Calculated properties

When C7Si5 [No. 8] is calculated with SevenNet-0 (machine-learned potential), the volume is 10 Å3/atom. We ran rigid-ion Morse (force field) on zinc tin oxide (ZnSnO3) [No. 161] and found that its volume is 11 Å3/atom. When ordered W0.375Mo0.625N [No. 187] (-1.5% biaxial strain in the (0001) plane) is calculated with r2SCAN, the volume is 10 Å3/atom. When CdPTe3 [C2/m] (-4.5% biaxial strain in the (001) plane) is calculated with PBE+D3(BJ), the volume is 28 Å3/atom. When WMoS3Se [P3m1] (-1.5% uniaxial strain along [0001]) is calculated with GFN1-xTB (tight binding) (remark: doubtful: it relaxed to a cell whose proportions differ from the given one's by over 8%), the volume is 17 Å3/atom. We ran LDA on scandium aluminum oxide (ScAlO3) [No. 155] (-0.75% biaxial strain in the (10-10) plane) and found that its volume is 10 Å3/atom. When unstrained ScAlO3 (Pnma) is measured, the volume is 9.30 Å³/atom (293 K, diffraction). When copper aluminum oxide (CuAlO2) [No. 166] is calculated with PBEsol, the volume is 9 Å3/atom. As measured, it has a volume of 10.04 Å³/atom (diffraction). We ran PBE on rutile GeO2 [No. 136] (started as Pnnm) and found that its volume is 10 Å3/atom. Experiment gives it a volume of 9.26 Å³/atom (diffraction). When A-type Pr2O3 [No. 164] (-2% biaxial strain in the (10-10) plane) is calculated with PBE, the volume is 15 Å3/atom. As measured, unstrained Pr2O3 (P321) has a volume of 15.40 Å³/atom (diffraction). We ran PBEsol on Mg3V2As3 [R32] and found that its volume is 17 Å3/atom. We ran LDA on Na4ZrCO6 [No. 5] (+1.5% biaxial strain in the (010) plane) and found that its volume is 13 Å3/atom. We ran r2SCAN on In2Ga2AsSb3 [Pmm2] and found that its volume is 30 Å3/atom. We ran r2SCAN on defect chalcopyrite CdGa2Se4 [No. 82] and found that its volume is 26 Å3/atom. As measured, it has a volume of 25.28 Å³/atom (diffraction). We ran PET-MAD-S 1.6 (machine-learned potential) on hafnium niobium titanium silicide (HfNbTi2Si4) [No. 47] (at 5 GPa) and found that its volume is 15 Å3/atom. We ran PBEsol on platinum palladium silicide (PtPdSi2) [No. 11] and found that its volume is 15 Å3/atom. We ran PBEsol on ordered Ge0.25Si0.75 [No. 8] (-0.5% uniaxial strain along [100]) and found that its volume is 21 Å3/atom.